| crystal | space group | method | V/N [A^3/atom] | observed |
|---|---|---|---|---|
| Ir3 Ni1 P4 Y2 | P-4m2 | r²SCAN | 15.8 | - |
| Au2 Ga1 Pd4 | P1 | r²SCAN | 15.7 | - |
| Ba1 Ca1 Ge2 Ni3 | Pmma | r²SCAN | 20.0 | - |
| Na3Sm2DySe6 | C2/m | r2SCAN+rVV10 | 25.8 | - |
| B4 Re1 Th1 | Cmmm | r²SCAN | 11.2 | - |
| K3Li2PbF9 | P-3m1 | r²SCAN | 14.3 | - |
| C24H16N2 | Cm | r2SCAN+rVV10 | 9.2 | volume 9.63 Å³/atom (120 K, diffraction) |
| Br4 F2 Ir1 K2 | C2/m | r2SCAN+rVV10 | 25.5 | - |